According to PBEsol, ordered CdSe0.2Te0.8 (R3m, rhombohedral) (-1.6% biaxial strain in the (0001) plane) has a cell parameter a of 4.465 Å, a c of 56.25 Å, a crystallographic density Dx of 5.906 g/cc, an average nearest-neighbor distance ⟨dNN⟩ of 2.741 Å, a minimum distance from Te to its nearest neighbors of 2.778 Å and a largest Te–ligand distance in the first coordination shell of 2.811 Å.

According to PBEsol, Cu6RhIr (P-6m2, hexagonal) has a cell parameter a of 5.166 Å, a c of 4.181 Å, a crystallographic density Dx of 11.62 g/cc, an average nearest-neighbor distance ⟨dNN⟩ of 2.559 Å, a minimum distance from Cu to its nearest neighbors of 2.548 Å and a largest Cu–ligand distance in the first coordination shell of 2.618 Å.

At the PBE level, Na2Cs2Sb2O5 (Cm, monoclinic) (-1% biaxial strain in the (010) plane) shows a cell parameter a of 10.56 Å, a b of 6.841 Å, a c of 7.749 Å, a crystallographic density Dx of 3.774 g/cc, an average nearest-neighbor distance ⟨dNN⟩ of 2.192 Å and a minimum distance from O to its nearest neighbors of 1.930 Å.

According to PBE, Co2SmSi (Pnma, orthorhombic) has a cell parameter a of 7.126 Å, a b of 6.305 Å and a c of 5.541 Å.

At the PBEsol level, ordered Ta0.5Nb0.5P (Pc, monoclinic) shows a cell parameter a of 4.690 Å, a b of 4.690 Å, a c of 6.113 Å, a crystallographic density Dx of 8.980 g/cc, an average nearest-neighbor distance ⟨dNN⟩ of 2.514 Å and a lattice parameter β (conventional cell) of 112.6 °.

According to PBEsol, Al10Co3PtRh (Pm, monoclinic) (+0.75% biaxial strain in the (001) plane) has a cell parameter a of 5.019 Å, a b of 4.186 Å, a c of 11.46 Å, a crystallographic density Dx of 5.248 g/cc, an average nearest-neighbor distance ⟨dNN⟩ of 2.443 Å and a minimum distance from Co to its nearest neighbors of 2.375 Å.

At the PBE level, ordered Ba0.8Ca0.2O (I4/mmm, tetragonal) shows a cell parameter a of 3.892 Å, a c of 27.51 Å, a crystallographic density Dx of 5.336 g/cc, an average nearest-neighbor distance ⟨dNN⟩ of 2.571 Å, a minimum distance from Ba to its nearest neighbors of 2.556 Å and a largest Ba–ligand distance in the first coordination shell of 3.086 Å.

According to PBE, WTiO5 (I4mm, tetragonal) (at 20 GPa) has a cell parameter a of 5.156 Å, a c of 7.757 Å, a crystallographic density Dx of 5.021 g/cc, an average nearest-neighbor distance ⟨dNN⟩ of 1.803 Å, a largest O–ligand distance in the first coordination shell of 1.842 Å and a (V − V0)/V0 of -17.14 %.

According to PBEsol, Au4PbSiP2Sb2 (Amm2) has a cell parameter a of 10.81 Å, a b of 3.565 Å, a c of 11.86 Å, a crystallographic density Dx of 9.652 g/cc and an average nearest-neighbor distance ⟨dNN⟩ of 2.417 Å.

Measurements on Ag2F (P-3m1) find a = 2.989 Å (anti-CdI2 type) and a density of 8.6 g/cm³ (298 K). According to LDA, disilver monofluoride (P-3m1, trigonal) has a cell parameter a of 2.889 Å, a c of 5.685 Å, a crystallographic density Dx of 9.488 g/cc and an average nearest-neighbor distance ⟨dNN⟩ of 2.416 Å.

At the PBE level, a 2D form of BiSbSeTe2 shows a cell parameter a of 4.286 Å, a b of 7.440 Å, an average nearest-neighbor distance ⟨dNN⟩ of 2.994 Å and a vertical distance between the top and bottom atoms of 7.204 Å.

When AgTe (Pnma) is measured, a = 20.1, b = 8.882, c = 4.614 Å (diffraction, on the paper's own axes) and the density is 7.61 g/cm³ (empressite). According to PBE, empressite (AgTe) has a cell parameter a of 20.10 Å, a b of 8.996 Å, a c of 4.839 Å, a crystallographic density Dx of 7.149 g/cc, an average nearest-neighbor distance ⟨dNN⟩ of 2.813 Å and a minimum distance from Te to its nearest neighbors of 2.800 Å.

In experiments on La2O3 (P-3m1), a = 3.93, c = 6.11 Å (La2O3 type (D5_2)) and the density is 6.51 g/cm³ (hexagonal, X-ray). At the r2SCAN level, hexagonal La2O3 (P-3m1) shows a cell parameter a of 3.931 Å, a c of 6.120 Å, a crystallographic density Dx of 6.606 g/cc, an average nearest-neighbor distance ⟨dNN⟩ of 2.435 Å, a minimum distance from La to its nearest neighbors of 2.363 Å and a largest La–ligand distance in the first coordination shell of 2.724 Å.

At the r2SCAN level, Zr2Nb3N5 (R-3m) (at 1.5 GPa) shows a cell parameter a of 3.171 Å, a c of 38.50 Å, a crystallographic density Dx of 7.891 g/cc, an average nearest-neighbor distance ⟨dNN⟩ of 2.226 Å, a minimum distance from N to its nearest neighbors of 2.203 Å and a largest N–ligand distance in the first coordination shell of 2.273 Å.

According to PBE+D3(BJ), Hf2S3Se (P3m1) has a cell parameter a of 3.633 Å, a c of 11.66 Å, a crystallographic density Dx of 6.632 g/cc, an average nearest-neighbor distance ⟨dNN⟩ of 2.562 Å, a minimum distance from S to its nearest neighbors of 2.533 Å and a largest S–ligand distance in the first coordination shell of 2.548 Å.

According to PBE, Ni5S8 (C2/m, monoclinic) (-2% biaxial strain in the (001) plane) has a cell parameter a of 9.921 Å, a b of 6.644 Å, a c of 7.711 Å, a crystallographic density Dx of 4.646 g/cc, an average nearest-neighbor distance ⟨dNN⟩ of 2.256 Å and a minimum distance from Ni to its nearest neighbors of 2.228 Å.

At the PBE level, SnCuAg2 (Pmm2, orthorhombic) (+2% biaxial strain in the (010) plane) shows a cell parameter a of 4.812 Å, a b of 5.871 Å, a c of 5.175 Å, a crystallographic density Dx of 9.040 g/cc, an average nearest-neighbor distance ⟨dNN⟩ of 2.890 Å and a minimum distance from Ag to its nearest neighbors of 2.873 Å.

At the PBE level, Nb4ZrC2N3 (R-3m, rhombohedral) (at 5 GPa) shows a cell parameter a of 3.158 Å, a c of 38.60 Å, a crystallographic density Dx of 7.904 g/cc, an average nearest-neighbor distance ⟨dNN⟩ of 2.210 Å and a mean bond length between the Zr site and its 6 nearest neighbours of 2.306 Å.

At the PBE level, NiCo3Si8 (Cmmm, orthorhombic) (at 4 GPa) shows a cell parameter a of 7.550 Å, a b of 10.66 Å, a c of 3.762 Å, a crystallographic density Dx of 5.048 g/cc, an average nearest-neighbor distance ⟨dNN⟩ of 2.297 Å and a minimum distance from Ni to its nearest neighbors of 2.324 Å.

According to PBE, ordered Sn0.5Si0.5O2 (Cc, monoclinic) (-1.5% uniaxial strain along [100]) has a cell parameter a of 12.06 Å, a b of 9.100 Å, a c of 5.123 Å, a crystallographic density Dx of 2.712 g/cc, an average nearest-neighbor distance ⟨dNN⟩ of 1.739 Å and a minimum distance from Si to its nearest neighbors of 1.625 Å.

According to PBE, Cu6SeS5 (P3m1) has a cell parameter a of 3.834 Å, a c of 16.72 Å, a crystallographic density Dx of 4.839 g/cc, an average nearest-neighbor distance ⟨dNN⟩ of 2.242 Å, a minimum distance from Cu to its nearest neighbors of 2.214 Å and a largest Cu–ligand distance in the first coordination shell of 2.387 Å.

At the PBEsol level, Li6S2HCl (C2) shows a cell parameter a of 6.692 Å, a b of 5.796 Å, a c of 8.917 Å, a crystallographic density Dx of 1.385 g/cc and a lattice parameter β (conventional cell) of 99.69 °.

At the PBEsol level, ZrCdAu6Se6 (R3, rhombohedral) (+1.5% biaxial strain in the (0001) plane) shows a cell parameter a of 7.820 Å, a crystallographic density Dx of 8.954 g/cc, an average nearest-neighbor distance ⟨dNN⟩ of 2.521 Å, a minimum distance from Cd to its nearest neighbors of 2.631 Å and a largest Cd–ligand distance in the first coordination shell of 2.631 Å.

According to LDA, Pb2HfZrO6 (P4/mmm) (at 4 GPa) has a cell parameter a of 4.068 Å, a c of 8.138 Å, a crystallographic density Dx of 9.619 g/cc, an average nearest-neighbor distance ⟨dNN⟩ of 2.197 Å, a minimum distance from Zr to its nearest neighbors of 2.034 Å and a largest Zr–ligand distance in the first coordination shell of 2.048 Å.

According to PBEsol, VNb2WO8 (Pm, monoclinic) (+1.5% uniaxial strain along [100]) has a cell parameter a of 4.889 Å, a b of 2.847 Å, a c of 9.541 Å, a crystallographic density Dx of 6.859 g/cc, an average nearest-neighbor distance ⟨dNN⟩ of 1.972 Å and a minimum distance from O to its nearest neighbors of 1.908 Å.

When LiMnPO4 (olivine, Pnma) is measured, a = 10.456 Å (powder XRD, on the paper's own axes). When unstrained LiMnPO4 (lithiophilite, Pnma) is measured, the density is 3.34 g/cm³ (printed as specific gravity). According to PBE, LiMnPO4 (Pnma) (+1.2% biaxial strain in the (001) plane) has a cell parameter a of 10.66 Å, a b of 6.225 Å, a c of 4.744 Å, a crystallographic density Dx of 3.309 g/cc, an average nearest-neighbor distance ⟨dNN⟩ of 1.726 Å and a minimum distance from P to its nearest neighbors of 1.539 Å.

According to PBE, WHfLi2O6 (C2, monoclinic) (-0.8% uniaxial strain along [001]) has a cell parameter a of 5.118 Å, a b of 9.789 Å, a c of 5.089 Å, a crystallographic density Dx of 6.277 g/cc, an average nearest-neighbor distance ⟨dNN⟩ of 1.977 Å and a minimum distance from O to its nearest neighbors of 1.922 Å.

In experiments on unstrained ZrOs2 (C14, P63/mmc), a = 5.19, c = 8.53 Å. According to r2SCAN, ZrOs2 (P63/mmc) (-1.2% biaxial strain in the (0001) plane) has a cell parameter a of 5.137 Å, a c of 8.684 Å, a crystallographic density Dx of 15.79 g/cc, an average nearest-neighbor distance ⟨dNN⟩ of 2.692 Å, a minimum distance from Zr to its nearest neighbors of 3.015 Å and a largest Zr–ligand distance in the first coordination shell of 3.194 Å.

According to PBE+D3(BJ), NbBiSe4 (P2/m, monoclinic) (+1.5% biaxial strain in the (100) plane) has a cell parameter a of 5.698 Å, a b of 3.778 Å, a c of 7.057 Å, a crystallographic density Dx of 6.759 g/cc, an average nearest-neighbor distance ⟨dNN⟩ of 2.650 Å and a minimum distance from Nb to its nearest neighbors of 2.579 Å.

According to r2SCAN, AlBiTi2O6 (P4/mmm, tetragonal) (at 2.5 GPa) has a cell parameter a of 3.890 Å, a c of 7.771 Å, a crystallographic density Dx of 6.040 g/cc, an average nearest-neighbor distance ⟨dNN⟩ of 2.092 Å, a minimum distance from Ti to its nearest neighbors of 1.914 Å and a largest Ti–ligand distance in the first coordination shell of 1.971 Å.

According to PBE, Pt2SrAs2 (P4/nmm, tetragonal) has a cell parameter a of 4.544 Å, a c of 9.953 Å, a crystallographic density Dx of 10.14 g/cc and an average nearest-neighbor distance ⟨dNN⟩ of 2.714 Å.

At the PBE level, NbVN2 (P-6m2, hexagonal) (+2% biaxial strain in the (11-20) plane) shows a cell parameter a of 2.929 Å, a c of 5.468 Å, a crystallographic density Dx of 7.141 g/cc, an average nearest-neighbor distance ⟨dNN⟩ of 2.131 Å, a minimum distance from N to its nearest neighbors of 2.107 Å and a largest N–ligand distance in the first coordination shell of 2.225 Å.